DFT results

wurtzite MgTe (space group P63mc), +2% biaxial strain in the (0001) plane, other dimensions held by PBE → lowest optical phonon at the zone centre (negative if imaginary) 42.27 cm⁻¹, mean electronic relative permittivity 5.487
TaNbN2 (space group Imm2, #44) by SevenNet-l3i5 (machine-learned potential) → lowest optical phonon at the zone centre (negative if imaginary) 123.7 cm⁻¹
Rb5Cl4I (space group P4/mmm) by PBE → lowest optical phonon at the zone centre (negative if imaginary) -28.96 cm⁻¹
B2 CuPd (space group Pm-3m), -2% biaxial strain in the (001) plane by PBEsol → lowest optical phonon at the zone centre (negative if imaginary) 219.2 cm⁻¹
InBP2 (space group P-6m2, #187) by LDA → lowest optical phonon at the zone centre (negative if imaginary) -210.3 cm⁻¹
InGaS2 (space group P-3m1, #164), (0001) plane strained biaxially by +0.75% by PBE+D3(BJ) → lowest optical phonon at the zone centre (negative if imaginary) 20.01 cm⁻¹
SnSiSe4 (space group F-43m, #216) by revPBE → lowest optical phonon at the zone centre (negative if imaginary) -74.14 cm⁻¹
cubic strontium titanate (space group Pm-3m, #221), [001] axis strained uniaxially by -3% by PBEsol → lowest optical phonon at the zone centre (negative if imaginary) -148.9 cm⁻¹, mean electronic relative permittivity 6.348; vs expt.: unstrained SrTiO3 (Pm-3m): electronic permittivity = 5.8 (powder, infrared reflectivity fit)
Ba2IrO4 (space group I4/mmm, #139) by r2SCAN → lowest optical phonon at the zone centre (negative if imaginary) 95.65 cm⁻¹
CuAu-ordered InGaSb2, [110] axis strained uniaxially by +2% by PET-OMat-S (machine-learned potential) → lowest optical phonon at the zone centre (negative if imaginary) 40.45 cm⁻¹
PtTiN2 (space group R-3m) by SevenNet-l3i5 (machine-learned potential) (remark: doubtful: it relaxed to a cell whose proportions differ from the given one's by over 8%) → lowest optical phonon at the zone centre (negative if imaginary) -100.9 cm⁻¹
RuAl2 (space group I4/mmm, #139), at 5 GPa by PBE → lowest optical phonon at the zone centre (negative if imaginary) 264.0 cm⁻¹
NbWSi4 (space group Amm2, #38) by PET-OMat-S (machine-learned potential) → lowest optical phonon at the zone centre (negative if imaginary) 93.35 cm⁻¹
sodium thiophosphate (Na3PS4) (space group I-43m, #217) by PBEsol → lowest optical phonon at the zone centre (negative if imaginary) 75.74 cm⁻¹, mean electronic relative permittivity 4.375, long-wavelength refractive index (mean over directions) 2.092, birefringence (extraordinary less ordinary index) 0.000
rutile hafnium oxide by PBE → lowest optical phonon at the zone centre (negative if imaginary) 94.09 cm⁻¹, mean electronic relative permittivity 4.644; vs expt.: HfO2 (phase not stated): electronic permittivity = 4 (refractive index squared)
half-Heusler titanium nickel tin by PBE → lowest optical phonon at the zone centre (negative if imaginary) 215.2 cm⁻¹
α-Ti (space group P63/mmc), +1% biaxial strain in the (0001) plane by r2SCAN → lowest optical phonon at the zone centre (negative if imaginary) 149.6 cm⁻¹
zinc blende gallium arsenide, (001) plane strained biaxially by -3% by PBEsol → lowest optical phonon at the zone centre (negative if imaginary) 271.9 cm⁻¹
CuPt-ordered In2PAs, (0001) plane strained biaxially by -1% by PBEsol → lowest optical phonon at the zone centre (negative if imaginary) 45.16 cm⁻¹
Fe2Co7Mn (space group P3m1) by PET-OMat-S (machine-learned potential) → lowest optical phonon at the zone centre (negative if imaginary) 44.11 cm⁻¹
rock salt titanium nitride (space group Fm-3m, #225), [110] axis strained uniaxially by -0.75% by GFN1-xTB (tight binding) → lowest optical phonon at the zone centre (negative if imaginary) 283.0 cm⁻¹
MnFeAgGe (space group F-43m, #216) by PET-OMat-S (machine-learned potential) → lowest optical phonon at the zone centre (negative if imaginary) 138.7 cm⁻¹
GaB3P4 (space group P-43m, #215) by PET-OMAD-S (machine-learned potential) → lowest optical phonon at the zone centre (negative if imaginary) 173.3 cm⁻¹
lithium hexafluoroarsenate (LiAsF6) (space group R-3, #148), +1.12% [11-20]/[1-100] shear strain by PBEsol → lowest optical phonon at the zone centre (negative if imaginary) 82.14 cm⁻¹, mean electronic relative permittivity 2.059, long-wavelength refractive index (mean over directions) 1.435
MnCoPt3Ni3 (space group Pmm2, #25) by PET-OMat-S (machine-learned potential) → lowest optical phonon at the zone centre (negative if imaginary) 84.60 cm⁻¹
hafnium silicon telluride (HfSiTe), freestanding sheet, +1% equibiaxial in-plane strain by r2SCAN → lowest optical phonon at the zone centre (negative if imaginary) 58.76 cm⁻¹
In2GaSb2As (space group Imm2, #44) by r2SCAN → lowest optical phonon at the zone centre (negative if imaginary) 46.99 cm⁻¹
Pb3Zr2TiO9 (space group Pm) by MACE-MPA-0 (machine-learned potential) → lowest optical phonon at the zone centre (negative if imaginary) -48.74 cm⁻¹
YScN2 (space group P4/mmm), +2% uniaxial strain along [110], other dimensions held by SevenNet-0 (machine-learned potential) → lowest optical phonon at the zone centre (negative if imaginary) 111.0 cm⁻¹
In4Ga3BN8 (space group Pm, #6) by MACE-MPA-0 (machine-learned potential) → lowest optical phonon at the zone centre (negative if imaginary) -466.9 cm⁻¹
anatase titanium dioxide, [001] axis strained uniaxially by -1.5% by PBE → lowest optical phonon at the zone centre (negative if imaginary) 112.1 cm⁻¹, mean electronic relative permittivity 6.728, long-wavelength refractive index (mean over directions) 2.594, birefringence (extraordinary less ordinary index) -0.103; vs expt.: unstrained TiO2 (anatase, I41/amd): electronic permittivity = 6.25 (at 600 nm), refractive index = 2.56 (single crystal, at 589 nm, natural mineral), size of the birefringence = 0.073 (at 589 nm)
Zn4S3Se (space group P3m1, #156) by Stillinger-Weber (force field) → lowest optical phonon at the zone centre (negative if imaginary) 59.22 cm⁻¹